Simulation summary

- silver monochloride in R3m, no. 160, S incorporated on the Cl sublattice (S_{Cl}) (site 2 of 4), 1 in 16: DFT-HSE06 calculated widest gap near the Fermi level 1.818 eV, calculated gap between filled and empty levels 0.000 eV, largest spin moment on one atom 0.304 μB [lab value: undoped AgCl (phase not stated): band gap = 3.25 eV (indirect, T up to about 10 K)]
- yttrium oxyorthogermanate in C2/c, no. 15: DD-r²SCANH calculated widest gap near the Fermi level 7.277 eV, calculated gap between filled and empty levels 7.277 eV
- ZrGeSSe3 in Cmc21, Ta substituting for Zr, 1 in 6: HSE06+D3(BJ) (remark: doubtful: a hybrid seldom loses a moment, so this one has probably kept a false state from its start) calculated widest gap near the Fermi level 0.873 eV, calculated gap between filled and empty levels 0.000 eV, net spin moment of the cell 0.000 μB, largest spin moment on one atom 0.001 μB
- Sn3O4 in P21/c, Te substituting for Sn (3-fold site), 1 in 12: HISS calculated widest gap near the Fermi level 1.921 eV, calculated gap between filled and empty levels 1.921 eV [lab value: Sn3O4 (P21/c): band gap = 2.46 eV (powder, nanostructure, UV-vis diffuse reflectance)]
- chalcopyrite copper aluminium disulphide, Li incorporated on the Cu sublattice (Li_{Cu}), 1 in 10: DFT-HSE06 calculated widest gap near the Fermi level 3.249 eV, calculated gap between filled and empty levels 3.249 eV [lab value: undoped CuAlS2 (chalcopyrite, I-42d): band gap = 3.49 eV (300 K, direct, electroreflectance)]
- InNbO4 in Pnc2: r²SCANh calculated widest gap near the Fermi level 4.781 eV, calculated gap between filled and empty levels 4.781 eV
- Ba3 Ni1 O4 in R3̄c, no. 167, Ta incorporated on the Ni sublattice (Ta_{Ni}), 1 in 4: DFT-HSE06 (remark: doubtful) calculated widest gap near the Fermi level 1.007 eV
- brownmillerite C2A, Bi incorporated on the Ca sublattice (Bi_{Ca}), 1 in 8: DFT-HSE06 calculated widest gap near the Fermi level 2.730 eV, calculated gap between filled and empty levels 1.662 eV, net spin moment of the cell 1 μB, largest spin moment on one atom 0.154 μB
- O4 V2 Zn1 in R3m, no. 160: r²SCAN50 (remark: doubtful) calculated widest gap near the Fermi level 7.154 eV
- ordered Sc₀.₅In₀.₂₅Al₀.₂₅N in R3m, no. 160, O incorporated on the N sublattice (O_{N}) (next to 3 Al and 3 In), 1 in 16: DFT-HSE06 calculated widest gap near the Fermi level 1.873 eV, calculated gap between filled and empty levels 0.000 eV
- copper(I) chromite in Cmcm, no. 63: DFT-PBEsol calculated widest gap near the Fermi level 1.082 eV, calculated gap between filled and empty levels 1.082 eV [lab value: CuCrO2 (R-3m): band gap = 3.2 eV]
- Rb2CuTaSe4 in P-1, Cd substituting for Cu, 1 in 4: r²SCAN+rVV10 calculated widest gap near the Fermi level 1.806 eV, calculated gap between filled and empty levels 0.098 eV